crystal & space group & case & functional & remark & result & experiment \\
\hline
eta-Mn3N2 & I4/mmm & +3% biaxial strain in the (001) plane & DFT (r2SCAN) & - & volume per atom 11.1 A^3/atom & - \\
MgZnSi2As4 & Pc & - & r2SCAN+D3(BJ) & - & reciprocal of the direction-averaged inverse hole effective mass 0.279 m_0 & - \\
PbNb2O6 & C2/m & - & DFT-PBEsol & - & conduction-band effective mass 0.94 m_0 & - \\
ordered In$_{0.6}$Ga$_{0.2}$Al$_{0.2}$Sb & R3m, #160 & shear strain of +3% between the [0001] and [1$\bar{1}$00] directions & PET-OMAD-S (machine-learned potential) & - & strain energy E$_s$ 1.730 meV per atom; shear stress 0.568 GPa & - \\
Hf$_3$PbO$_8$ & Immm, #71 & ε$_{biax}$ = -3% in the (001) plane & DFT (r2SCAN) & - & ε$_∞$ (isotropic average) 4.629; long-wavelength index of refraction (isotropic average) 2.151 & - \\
Li$_2$PbS$_3$ & Imm2, #44 & - & DFT (r2SCAN) & - & crystallographic density D$_x$ 3.833 g cm⁻³; mean NN distance 2.428 Å; a 4.043 Å; unit-cell parameter b 12.10 Å; avg. NN distance at the Pb site (4 neighbors) 2.520 Å & - \\
Ba3Au2Zn2As4 & P-3m1 & - & revPBE0 & - & volume per atom 26.8 A^3/atom & - \\
MoPt & Pmma, #51 & under uniaxial strain of +1% in the [001] direction & DFT (r2SCAN) & - & a 4.465 Å; unit-cell parameter b 2.722 Å; unit cell dimension c 5.004 Å; crystallographic density D$_x$ 15.89 g cm⁻³; mean NN distance 2.722 Å; shortest Mo–neighbor distance in the first coordination shell 2.722 Å & MoPt (Pmma): a = 4.475, b = 2.729, c = 4.914 Å (on the paper's own axes); unstrained MoPt (phase not stated): density = 15.7 g/cm³ (approximate) \\
Ba$_2$Ag$_3$Ga & Pmm2, #25 & - & DFT (r2SCAN) & - & volume per atom 29.3 A^3/atom & - \\
YLiSTe & R-3m & - & hybrid DFT (HSE06) & - & calculated minimum direct band gap 3.217 eV & - \\
CsLiZnSe$_2$ & I$\bar{4}$m2, #119 & - & HISS+SOC & - & calculated bandgap 3.23 eV & - \\
beta-Sn & - & ε$_{biax}$ = +1.6% in the (100) plane & GFN1-xTB (tight binding) & doubtful & volume per atom 21.7 A^3/atom & unstrained Sn (I41/amd): volume = 27.06 Å³/atom (298 K, diffraction) \\
CaAgSi$_3$ & I4mm, #107 & - & DFT-PBEsol & - & ρ(300 K) 23.1 μΩ-cm & - \\
In2CuGa3O6 & C2/m & +3% biaxial strain in the (001) plane & r2SCAN+SOC & - & density of states N(E) averaged over approximately E$_F$ ± 0.4 eV 0.200 states/eV per atom & - \\
AlSiS & R$\bar{3}$m, #166 & ε$_{biax}$ = -0.75% in the (0001) plane & MACE-MPA-0+D3(BJ) (machine-learned potential) & - & volume per atom 20.1 A^3/atom & - \\
ordered In$_{0.5}$Ga$_{0.25}$Al$_{0.25}$Sb & Amm2, #38 & - & hybrid DFT (HSE06) & - & maximum zone-centre vibrational frequency of the computational cell 307.2 cm-1; mixing energy relative to In$_3$AlSb$_4$ and Ga$_3$AlSb$_4$ in the Amm2 structure 6.059 meV per atom & - \\
ordered CdSiP$_{0.5}$Sb$_{0.5}$As & C2, #5 & under uniaxial strain of +2% in the [010] direction & DFT (r2SCAN) & - & volume per atom 24.8 A^3/atom & - \\
KNaCdSe2 & I-4m2 & on the lattice of KNaCdTe2 & hybrid DFT (HSE06) & - & calculated minimum direct band gap 1.836 eV & - \\
cesium magnesium bromide & P6_3/mmc, No. 194 & - & DFT (r2SCAN) & without LO-TO splitting & top zone-centre optical mode 327 cm-1 & - \\
TiTaNbAl & F-43m & on the lattice of TiTaMoAl & DFT (r2SCAN) & - & density of states N(E) averaged over approximately E$_F$ ± 0.2 eV 0.784 states/eV per atom; mean carrier speed at the Fermi energy 3.386 10⁵ m/s & - \\
ZrSi$_2$O$_6$ & C2/m, #12 & - & DFT (r2SCAN) & - & volume per atom 9.8 A^3/atom & - \\
laitakarite (Bi$_4$Se$_3$) & - & ε$_{biax}$ = +2% in the (0001) plane & r2SCAN+D3(BJ) & without LO-TO splitting & top zone-centre optical mode 160 cm-1 & - \\
Ni$_2$Ge & P6$_3$/mmc, #194 & ε$_{biax}$ = +1% in the (11$\bar{2}$0) plane & vdW-DF3-opt1 & - & density of states N(E) averaged over approximately E$_F$ ± 0.2 eV 0.618 states/eV per atom & - \\
Sr$_2$CaWO$_6$ & C2/m, #12 & - & r2SCAN+rVV10 & - & conduction-band effective mass 0.99 m_0 & - \\